Computed values

compound  symmetry  case  functional  result  expt.
half-Heusler LiCaP  F-43m  -  r2SCANh  magnetic moment 0.00 μB per atom  -
CaGd₃SbO₄  No. 8  -  GGA-PBE  largest atomic moment 6.75 μB; magnetisation 0.00 T; lead of parallel spins over the best other order -12 meV per magnetic atom  -
NbFe₆Ga₆  No. 191  -  r2SCAN meta-GGA  largest atomic moment 2.49 μB; magnetisation 0.00 T; size of the spin polarisation at Fermi level 0.0 %; lead of parallel spins over the best other order -9 meV per magnetic atom  -
CsKBiAs  No. 19  -  r2SCAN+rVV10  bulk modulus 16 GPa  -
K₂Sr₃O₄  No. 166  -  r2SCAN meta-GGA  formation energy -2.31 eV per atom  -
SrAcCuH₆  No. 8  -  r2SCAN meta-GGA  electronic permittivity by r2SCAN 7.55  -
SmCuP₂  No. 139  -  the free ion's multiplets  free f ion's effective moment at 300 K 1.6 μB  -
T2-MgAl₂C₂  -  -  r2SCANh  calculated band gap 2.65 eV  -
FeBeB  No. 189  -  r2SCAN meta-GGA  shear modulus 185 GPa; Young's modulus 431 GPa  -
Pd3Pt4Cu4  R-3m  -  r2SCAN meta-GGA  density 14.62 g/cm³; cohesive energy 4.71 eV/atom; states at Fermi level 0.731 per eV per atom  -
CsCrSe2  R-3m  -  r2SCAN+rVV10  volume 25.9 Å³ per atom  -
CrNiAs  P4/nmm  -  GGA-PBE  density 7.64 g/cm³; energy above competing phases 29 meV/atom; cohesive energy 4.14 eV/atom; states at Fermi level 0.23 per eV per atom  -
ordered Ba₂SbI₀.₅Br₀.₅  No. 166  -  DD-r2SCANH with spin-orbit coupling  calculated band gap 1.74 eV  -
Mn₂Co₃NiGe₂  No. 122  -  r2SCAN meta-GGA  largest atomic moment 3.39 μB; magnetisation 1.36 T; size of the spin polarisation at Fermi level 100 %; lead of parallel spins over the best other order 186.9 meV per magnetic atom  -
KZn4P3  R-3m  -  HSE06 hybrid DFT  calculated band gap 1.20 eV  -
Rb₂TcCl₆  No. 225  -  HSE06 hybrid DFT  calculated band gap 3.13 eV  -
RbTlI₂  No. 141  -  r2SCAN meta-GGA  volume 47.1 Å³ per atom  -
KMnF₄  No. 14  -  GGA-PBEsol  formation energy -2.61 eV per atom  -
ordered K₀.₅Na₀.₅AuSe  No. 11  -  r2SCAN+rVV10  volume 26.2 Å³ per atom  -
Li₂Cu₂ThS₄  No. 166  -  HSE06 hybrid DFT  calculated least direct gap 1.57 eV  -
EuHg  Pm-3m  -  r2SCAN meta-GGA  magnetic moment 0.00 μB per atom  -
PuRh₃  No. 221  -  GGA-PBE  volume 16.5 Å³ per atom  volume = 16.11 Å³/atom (diffraction)
CaLu₂O₄  No. 227  gap: HSE06  the Bethe-Salpeter equation (on r2SCAN's bands, from HSE06's gap)  photon energy of the first bright exciton (counted from HSE06's gap) 5.05 eV  -
Cu₃ScS₃  No. 11  -  HSE06 hybrid DFT  formation energy -0.94 eV per atom  -
CdSO₄  No. 63  -  r2SCAN+rVV10  shear modulus 30 GPa; Young's modulus 78 GPa  -
Zn₃(SO₄)₂(TeO₃)  No. 1  -  G0W0 with the Bethe-Salpeter equation (from r2SCAN)  calculated optical gap by G0W0 and the Bethe-Salpeter equation 5.56 eV; energy of the lowest direct exciton by G0W0 and the Bethe-Salpeter equation 5.60 eV; calculated binding energy of the exciton that the optical gap counts 1.51 eV  -
hexagonal Y₂O₂S  No. 164  -  DD-r2SCANH with spin-orbit coupling  calculated band gap 4.84 eV  band gap = 4.7 eV
W₅Si₃B  No. 193  non-spin-polarized  GGA-PBE  density 13.70 g/cm³; cohesive energy 7.01 eV/atom; states at Fermi level 0.65 per eV per atom  -
Li₂O₂  No. 14  -  r2SCAN meta-GGA  volume 9.9 Å³ per atom  Li2O2 (P63/mmc): volume = 8.37 Å³/atom (diffraction)
Ca2Pd3Sb4  I4/mmm  -  r2SCAN meta-GGA  density 6.96 g/cm³; energy above competing phases 20 meV/atom; cohesive energy 3.73 eV/atom; states at Fermi level 0.40 per eV per atom  -
Ti  No. 191  -  r2SCAN meta-GGA  bulk modulus 119 GPa  bulk modulus = 107 GPa (equation of state from high pressure-temperature diffraction)
Be6B2Se9  P31m  -  r2SCAN meta-GGA  bulk modulus 75 GPa  -